[M11] CuAlTe2 (I-42d), -2.4% biaxial strain in the (001) plane: calculated lowest direct band-gap energy E_dir = 6.532 eV; vs experiment: unstrained CuAlTe2 (I-42d): band gap = 2.06 eV
[sX-LDA] cubic ZrAuGa (No. 216): calculated lowest direct band-gap energy E_dir = 0.406 eV
[r²SCAN50] hexagonal K3P (No. 194): calculated lowest direct band-gap energy E_dir = 2.736 eV
[HSE06] tetragonal ordered YSc0.5In0.5N2 (No. 123), (001) biaxial strain, ε∥ = -1.5%, ε⊥ = 0: calculated lowest direct band-gap energy E_dir = 1.157 eV, elastic strain energy = 9.039 meV atom⁻¹, mean biaxial stress (tension positive) = -7.244 GPa
[optB88-vdW] rhombohedral ZnHfF6 (No. 148): calculated lowest direct band-gap energy E_dir = 6.515 eV
[HSE06] Lu2O2S (P-3m1), on the lattice of Sc2O2S: calculated lowest direct band-gap energy E_dir = 4.522 eV; vs experiment: Lu2O2S (P-3m1): optical gap = 4.48 eV (at an unstated temperature, by diffuse reflectance, on a powder)
[HSE06+D3(BJ)] HfZrS4 (C2/m), -4.5% uniaxial strain along [010], other dimensions held: calculated lowest direct band-gap energy E_dir = 1.309 eV
[HSE12s] rhombohedral ordered In0.75Al0.25As (No. 160), [11-20] axis strained uniaxially by +0.8%: calculated lowest direct band-gap energy E_dir = 0.853 eV, elastic strain energy = 0.481 meV atom⁻¹, uniaxial stress (tension positive) = 0.714 GPa
[AM05] tetragonal ordered Mg0.5Cd0.25Zn0.25O (No. 121), (001) biaxial strain, ε = +1.6%: calculated lowest direct band-gap energy E_dir = 1.469 eV
[MGGAC] orthorhombic LaSc2InN4 (No. 47), at the lattice parameters of YSc2InN4 (remark: doubtful: the gap is so narrow that the bands may be crossed or inverted): calculated lowest direct band-gap energy E_dir = 0.358 eV
[HSE06] monoclinic ordered Cs0.75Rb1.25S (No. 6): calculated lowest direct band-gap energy E_dir = 2.878 eV
[PBEsol] Al5P4As (I-4m2), -1.2% uniaxial strain along [100]: calculated lowest direct band-gap energy E_dir = 1.437 eV
[PBEsol+D3(BJ)] tetragonal ordered Si0.5Ge0.5O2 (No. 119): calculated lowest direct band-gap energy E_dir = 4.147 eV
[HSE03] Ga2Al3As5 (Cm), -0.8% uniaxial strain along [100]: calculated lowest direct band-gap energy E_dir = 1.965 eV, elastic strain energy = 0.610 meV atom⁻¹, uniaxial stress (tension positive) = -1.061 GPa
[HSE06] ZnTe (F-43m), +1.2% uniaxial strain along [001]: calculated lowest direct band-gap energy E_dir = 2.194 eV; vs experiment: unstrained ZnTe (F-43m): band gap = 2.26 eV
[MN15] tetragonal CuZn2AlS4 (No. 121): calculated lowest direct band-gap energy E_dir = 4.793 eV
[GLLB-SC] AlB3N4 (P-43m), +1.5% uniaxial strain along [111]: calculated lowest direct band-gap energy E_dir = 5.819 eV
[r²SCANh] tetragonal ordered Mg0.2Cd0.8S0.6Te0.4 (No. 119): calculated lowest direct band-gap energy E_dir = 1.873 eV
[HSE06] rhombohedral ordered CdS0.2Se0.2Te0.6 (No. 160), uniaxial [0001] strain of +1.6%, laterally clamped: calculated lowest direct band-gap energy E_dir = 0.910 eV, elastic strain energy = 1.901 meV atom⁻¹, uniaxial stress (tension positive) = 1.183 GPa
[SOGGA11-X] MgSnO3 (P21/m): calculated lowest direct band-gap energy E_dir = 5.343 eV
[HISS] TiO2(B) (No. 12), [001] axis strained uniaxially by +0.5%: calculated lowest direct band-gap energy E_dir = 5.366 eV; vs experiment: unstrained TiO2 (anatase, I41/amd): smallest direct gap = 3.98 eV (experiment quoted from earlier work)
[r2SCAN] RbNbO3 (R3m), on the lattice of KNbO3: calculated lowest direct band-gap energy E_dir = 3.255 eV
[SCAN0] Y2Se3 (C2/m), +3% biaxial strain in the (001) plane, other dimensions held: calculated lowest direct band-gap energy E_dir = 3.539 eV
[HSE06] Ruddlesden-Popper Ba2SnO4 (I4/mmm), +1.6% biaxial strain in the (001) plane, other dimensions held: calculated lowest direct band-gap energy E_dir = 4.485 eV